PET-OMat-S (machine-learned potential) run on trigonal CuAgB₂C₂ in P3̄m1, trigonal (remark: doubtful: it relaxed to a cell whose proportions differ from the given one's by over 8%; without LO-TO splitting) finished: highest-frequency Γ mode without LO–TO splitting = 1020 cm⁻¹
DFT (PBE) run on orthorhombic ZrGeO₄ in Cmmm, orthorhombic (remark: without LO-TO splitting) finished: highest-frequency Γ mode without LO–TO splitting = 747 cm⁻¹ [observed: ZrGeO4 (I41/a): highest zone-centre phonon = 802 cm⁻¹ (powder, Raman spectroscopy)]
PET-OMat-S (machine-learned potential) run on monoclinic Zr₂MoHfSi₄ in Pm, monoclinic (remark: without LO-TO splitting) finished: highest-frequency Γ mode without LO–TO splitting = 401 cm⁻¹
PBE+D3(BJ) run on AlSb in F-43m (remark: without LO-TO splitting) finished: highest-frequency Γ mode without LO–TO splitting = 317 cm⁻¹ [observed: highest zone-centre phonon = 319 cm⁻¹ (infrared reststrahlen reflectivity)]
PET-OMAD-S+D3(BJ) (machine-learned potential) run on trigonal GaAl₂Sb₃ in P3m1, trigonal, +0.8% isotropic strain within the (101̄0) plane (remark: without LO-TO splitting) finished: highest-frequency Γ mode without LO–TO splitting = 329 cm⁻¹
r2SCAN meta-GGA run on RuSi2 in Fm-3m (remark: without LO-TO splitting) finished: highest-frequency Γ mode without LO–TO splitting = 266 cm⁻¹
DFT (PBEsol) run on rhombohedral GeTe, -0.8% isotropic strain within the (0001) plane (remark: without LO-TO splitting) finished: highest-frequency Γ mode without LO–TO splitting = 128 cm⁻¹ [observed: unstrained GeTe (rhombohedral, R3m): highest zone-centre phonon = 122 cm⁻¹ (A1 mode, Raman)]
DFT (PBEsol) run on B2 MgAg (remark: without LO-TO splitting) finished: highest-frequency Γ mode without LO–TO splitting = 210 cm⁻¹
SevenNet-0 (machine-learned potential) run on LaTaO4 in P-4m2 (remark: without LO-TO splitting) finished: highest-frequency Γ mode without LO–TO splitting = 662 cm⁻¹ [observed: LaTaO4 (P21/c): highest zone-centre phonon = 832 cm⁻¹ (polycrystal, 97.5% dense, infrared reflectivity fit)]
DFT-LDA run on orthorhombic Li₂SiO₃ in Cmc2₁, orthorhombic, -2.4% isotropic strain within the (100) plane (remark: without LO-TO splitting) finished: highest-frequency Γ mode without LO–TO splitting = 1047 cm⁻¹
MACE-MPA-0 (machine-learned potential) run on cubic NiCu₂ in Fm3̄m, cubic (remark: without LO-TO splitting) finished: highest-frequency Γ mode without LO–TO splitting = 237 cm⁻¹
DFT (PBE) run on cubic Rb₄SeS₄ in P4̄3m, cubic (remark: without LO-TO splitting) finished: highest-frequency Γ mode without LO–TO splitting = 267 cm⁻¹
DFT (PBE) run on BAl2AsSb2 in P3m1 (remark: without LO-TO splitting) finished: highest-frequency Γ mode without LO–TO splitting = 574 cm⁻¹
DFT (PBE) run on orthorhombic Cd₂InP in Cmcm, orthorhombic (remark: without LO-TO splitting) finished: highest-frequency Γ mode without LO–TO splitting = 242 cm⁻¹
PET-OMat-S (machine-learned potential) run on tetragonal NiRu in P4/mmm, tetragonal, in the NiCu lattice (remark: without LO-TO splitting) finished: highest-frequency Γ mode without LO–TO splitting = 301 cm⁻¹
PET-OMAD-S (machine-learned potential) run on orthorhombic Na₃SbAs₂I₂ in Fmm2, orthorhombic (remark: doubtful: it relaxed to a cell whose proportions differ from the given one's by over 8%; without LO-TO splitting) finished: highest-frequency Γ mode without LO–TO splitting = 259 cm⁻¹
SevenNet-0 (machine-learned potential) run on orthorhombic TiVCo₂ in Pmm2, orthorhombic (remark: without LO-TO splitting) finished: highest-frequency Γ mode without LO–TO splitting = 222 cm⁻¹
MACE-MPA-0 (machine-learned potential) run on trigonal IrCo₂Si₆ in P3̄m1, trigonal (remark: without LO-TO splitting) finished: highest-frequency Γ mode without LO–TO splitting = 377 cm⁻¹
r2SCAN meta-GGA run on hcp Hf in P6₃/mmc, hexagonal, +1.5% isotropic strain within the (101̄0) plane (remark: without LO-TO splitting) finished: highest-frequency Γ mode without LO–TO splitting = 88 cm⁻¹
r2SCAN meta-GGA run on rock salt VN in Fm3̄m, cubic (remark: without LO-TO splitting) finished: highest-frequency Γ mode without LO–TO splitting = 386 cm⁻¹
DFT (PBEsol) run on hexagonal Y₂O₃ in P3̄m1, trigonal (remark: without LO-TO splitting) finished: highest-frequency Γ mode without LO–TO splitting = 504 cm⁻¹ [observed: Y2O3 (Ia-3): highest zone-centre phonon = 592 cm⁻¹ (powder, Raman)]
r2SCAN meta-GGA run on GeSi3O8 in Immm, at 8 GPa (remark: without LO-TO splitting) finished: highest-frequency Γ mode without LO–TO splitting = 972 cm⁻¹
PET-MAD-S 1.6 (machine-learned potential) run on monoclinic SbAlP₂ in Cm, monoclinic (remark: without LO-TO splitting) finished: highest-frequency Γ mode without LO–TO splitting = 457 cm⁻¹
CHGNet 0.3.0 (machine-learned potential) run on SnI₂, freestanding sheet (remark: without LO-TO splitting) finished: highest-frequency Γ mode without LO–TO splitting = 81 cm⁻¹